optB88-vdW predicts that alpha-germanium(II) telluride has a modulus of elasticity in shear (isotropic) of 23.6 GPa, an isotropic Young's modulus of 57.1 GPa, an aggregate Poisson's ratio of 0.211, a c11 of 85.2 GPa, a c12 of 17.2 GPa and a c13 of 19.4 GPa. As measured, it has a shear modulus of 20 GPa (resonant ultrasound spectroscopy at room temperature), a Young's modulus of 50.9 GPa (resonant ultrasound spectroscopy at room temperature) and a Poisson's ratio of 0.27 (resonant ultrasound spectroscopy at room temperature).

AM05 gives cubic MgCu2 intermetallic (Fd-3m) a modulus of elasticity in shear (isotropic) of 42.8 GPa, an isotropic Young's modulus of 113 GPa, an aggregate Poisson's ratio of 0.314, a c11 of 146 GPa, a c12 of 78.6 GPa and a c13 of 78.6 GPa. In the lab, it shows a shear modulus of 36 GPa (Voigt average from measured stiffnesses), a C11 of 125 GPa and a C12 of 71.7 GPa.